Computed values

When a substitutional Al impurity at the Zn site in ZnYGe (P63/mmc) (site fraction 1/12) is calculated with r2SCAN, the cell length a is 4.188 angstrom, the lattice parameter c is 15.93 angstrom, the average of the 3 shortest interatomic distances from the doping site is 2.468 angstrom and the ΔV/V (per-atom volumes) is 0.186 %.

We ran HISS on Pd2Y3 (R-3) and found that its N(E) within ~0.4 eV of EF is 0.777 states/eV per atom.

When wurtzite-stannite CdCu2SiS4 is calculated with GW (G₀W₀@r²SCAN), the theoretical widest DOS gap near the Fermi level EF is 1.757 eV and the theoretical energy gap between occupied and unoccupied states is 1.757 eV. As measured, it has a band gap of 2.45 eV (wurtz-stannite, 300 K, indirect).

We ran r²SCANh on a neutral In vacancy in ordered Sc0.4In0.4Al0.2N (R-3m) (periodic cell with 40 atoms) (remark: doubtful: the moment doesn't fit the electron count, so bands are partly filled on this k-mesh) and found that its theoretical widest DOS gap near the Fermi level EF is 1.459 eV, its theoretical energy gap between occupied and unoccupied states is 0.000 eV, its total spin moment ms of the cell is 2.248 Bohr magnetons and its largest single-site spin moment (m_max) is 0.416 Bohr magnetons.

When In2Bi3Sb (P-6m2) is calculated with PBEsol, the theoretical bandgap energy is 0.0 eV.

When a neutral N vacancy (site 1 of 3) in Ti8N4O (P-4m2) (26-atom cell) is calculated with r2SCAN, the N(E) within ~0.4 eV of EF is 0.620 states/eV per atom.

When a substitutional Ti impurity at the Bi site (6-fold site) in Bi2MnTe4 (P-1) (site fraction 1/8) is calculated with r2SCAN (remark: not the ground state), the theoretical widest DOS gap near the Fermi level EF is 0.481 eV and the theoretical energy gap between occupied and unoccupied states is 0.481 eV. Experiment gives undoped Bi2MnTe4 (R-3m) a band gap of 0.17 eV (single crystal, 30 K, infrared interband onset).

We ran HSEsol on a neutral Cd vacancy (site 1 of 3) in ordered Mg0.4Cd0.6Se0.4Te0.6 (Imm2) (periodic cell with 30 atoms) (remark: doubtful: the moment doesn't fit the electron count, so bands are partly filled on this k-mesh) and found that its theoretical widest DOS gap near the Fermi level EF is 1.128 eV, its theoretical energy gap between occupied and unoccupied states is 0.000 eV, its total spin moment ms of the cell is 1.5 Bohr magnetons and its largest single-site spin moment (m_max) is 0.290 Bohr magnetons.

We ran PBEsol on the (110) facet of TaKO3 (C2/c) (d_slab = 7.8 Å) and found that its theoretical lowest direct bandgap is 3.409 eV. As measured, bulk TaKO3 (Pm-3m) has a smallest direct gap of 4.15 eV (295 K, spectroscopic ellipsometry).

When a neutral Zn vacancy (site 5 of 5) in CdZn7Se2Te6 (Pmm2) (32-atom cell, from the pure elements) is calculated with MS-B86bl (remark: doubtful: it includes the strain energy of another functional's geometry), the formation enthalpy is 2.4 eV.

We ran HSE06 on a substitutional Sb impurity at the Se site in ZnBeSeTe (R3m) (site fraction 1/7) (remark: doubtful) and found that its theoretical energy gap between occupied and unoccupied states is 0.000 eV.

We ran PBEsol on ZnCN2 (I-42d) and found that its theoretical bandgap energy is 3.5 eV. As measured, it has a band gap of 4.32 eV (indirect gap).

We ran LDA on the (11-20) facet of ordered Cd0.8Zn0.2S (R3m) (d_slab = 8.1 Å) and found that its ionisation energy is 6.2 eV.

We ran HSE06 on the (001) facet of ZrCdF6 (Fm-3m) (d_slab = 16.9 Å) and found that its theoretical bandgap energy is 7.7 eV.

When a substitutional Re impurity at the Zr site in Zr3O (P6322) (site fraction 1/18) is calculated with LDA (remark: doubtful: it includes the strain energy of another functional's geometry), the substitution energy is 2.0 eV.

When a neutral W vacancy (next to 6 Mo and 2 W) in Mo2W3Nb2 (R-3m) (periodic cell with 28 atoms) is calculated with PBEsol, the N(E) within ~0.4 eV of EF is 0.630 states/eV per atom.